Crystal; Symmetry; Case; experiment; Theory; Remark; Result
Cs4ZrTe3Se; #11; -; -; r2SCAN+rVV10 with independent particles and HSE06's gap, at 589 nm; -; "Δn at 589 nm (for hν < direct E_g) 0.112; refractive index n at 589 nm (below the direct band gap) 2.33"
chalcopyrite zinc germanium phosphide; #122; temperature: 300; -; r2SCAN; -; "max. principal κ_L (300 K, BTE, r2SCAN) 41.61 W/(m·K); average lattice thermal conductivity κ_L at 300 K without isotope scattering (Boltzmann transport equation, r2SCAN) 45.16 W/(m·K); Γ_4ph/Γ_total of heat-carrying phonons at 300 K (r2SCAN, BTE) 8 %; κ-weighted median phonon MFP (r2SCAN, BTE, 300 K) 501.9 nm"
La2TeI; #166; -; -; r2SCAN+rVV10; -; "volumetric mass density 6.56 g/cc; formation energy with respect to competing phases 70 meV atom⁻¹; atomisation energy per atom 4.60 eV/atom; Fermi-level density of states 0.78 per eV per atom"
NaSbS2; P4122; -; -; a calculation of effective masses (r2SCAN on HSE06's structure, without spin-orbit coupling); -; "avg. m_h* 0.79 m_e; DOS effective mass of electrons m_de 0.30 m_e; minimum directional electron effective mass 0.30 m_e; electron effective mass in the heaviest direction 0.38 m_e; energy separation to the next conduction band at the CBM 0.56 eV; hole density-of-states effective mass 1.17 m_e"
CaNiGa2; #63; -; volume = 18.29 Å³/atom (293 K, diffraction); r2SCAN; -; average volume per atom 18.7 Å³/atom
Fr2NaInI6; #225; -; -; a fit to the RPA's screening (on r2SCAN's bands); -; inverse screening length 1.13 Å⁻¹
Tl3PbBi; #107; -; -; r2SCAN+rVV10; -; "volumetric mass density 11.32 g/cc; formation energy with respect to competing phases 29 meV atom⁻¹; atomisation energy per atom 2.54 eV/atom; Fermi-level density of states 0.56 per eV per atom"
Na3LuTiO5; #12; -; -; r2SCAN; -; electronic part of the relative permittivity at the r²SCAN level 3.72
KMgAs; #129; -; -; r2SCAN+rVV10 with independent particles and r2SCAN+rVV10's gap, where absorption reaches 1 per μm; by direct transitions alone, 0.10 eV above the indirect gap; absorption onset (α = 1 μm⁻¹) 1.91 eV
vanadyl hydroxide (VO(OH)2); #46; -; -; r2SCAN+rVV10; -; magnetic moment per atom 0.00 μB per atom
LiSm(CO3)2; #148; -; -; HSE06; 4f levels left out; theoretical E_gap 6.35 eV
Ca3In2N4; #58; -; -; r2SCAN; -; magnetic moment per atom 0.00 μB per atom
Zn3Al2Sb2Te3; #1; -; -; r2SCAN+rVV10; -; ΔE_f -0.37 eV/atom
CaTe3; #229; -; -; r2SCAN+rVV10; -; ΔE_f -0.85 eV/atom
lead(II) oxide (PbO); #129; -; -; an optimally tuned hybrid (PBE-based, with a spin-orbit correction); -; theoretical direct–fundamental bandgap difference (optimally tuned hybrid functional) 0.60 eV
bismuth oxyfluoride (BiOF); #62; -; BiOF (P4/nmm): band gap = 3.93 eV (powder, diffuse reflectance); HSE06; -; theoretical direct band gap 4.63 eV
HfNCl; Pmmn; -; HfNCl (R-3m): highest zone-centre phonon = 633 cm⁻¹ (Raman spectroscopy); r2SCAN+D4; without LO-TO splitting; ω_max(Γ) 691 1/cm
Tl4CdTe3; I4/mcm; -; -; r2SCAN+rVV10; -; "volumetric mass density 8.91 g/cc; formation energy with respect to competing phases 50 meV atom⁻¹; atomisation energy per atom 2.60 eV/atom; Fermi-level density of states 0.04 per eV per atom"
KNO; #2; -; -; r2SCAN; -; ΔE_f -0.85 eV/atom
Ga2GeS5; Cm; -; -; r2SCAN; -; ΔE_f -0.50 eV/atom
Mg2MoTe2Cl4; #156; -; -; HSE06; -; theoretical E_gap 1.38 eV
Na2AgSb; #63; -; -; strained cells' stresses (r2SCAN+rVV10); -; input longitudinal modulus for the AMSET calculation 51 GPa
MgPdSn; #216; -; -; r2SCAN; -; "volumetric mass density 6.63 g/cc; formation energy with respect to competing phases -9 meV atom⁻¹; atomisation energy per atom 3.57 eV/atom; Fermi-level density of states 0.42 per eV per atom"
InPb3; Pm-3m; -; -; r2SCAN; -; average volume per atom 30.1 Å³/atom
CsLi2TlCl4; #115; -; -; DD-r2SCANH with spin-orbit coupling; -; E_g^dir − E_g (DD-r2SCANH) 0.26 eV
PNF2; #36; -; -; HSE06; -; theoretical direct band gap 7.62 eV
HfNbCo3Ga; R3m; -; -; r2SCAN; -; ΔE_f -0.25 eV/atom
Ge2SiSe4; Pc; -; -; r2SCAN; -; magnetic moment per atom 0.00 μB per atom
Y3ScS2Cl4; #156; -; -; r2SCAN+rVV10; -; "minimum plasma energy over polarizations 0.25 eV; planar-surface α_s 45 %; localised surface plasmon Q factor (−ε_1/ε_2) for 633 nm light 0.00; reflectance at 633 nm 42 %"
mercuric sulfate (HgSO4); #31; -; refractive index = 1.81 (at 589 nm, middle principal value); r2SCAN, of the electrons alone; -; "optical birefringence 0.118; refractive index 1.893"
GdFe3B2; P6/mmm; -; -; r2SCAN; -; magnetic moment per atom 0.35 μB per atom
4Hb-tantalum disulfide; #194; -; TaS2 (Fmm2): volume = 35.06 Å³/atom (diffraction); optB86b-vdW; -; average volume per atom 19.0 Å³/atom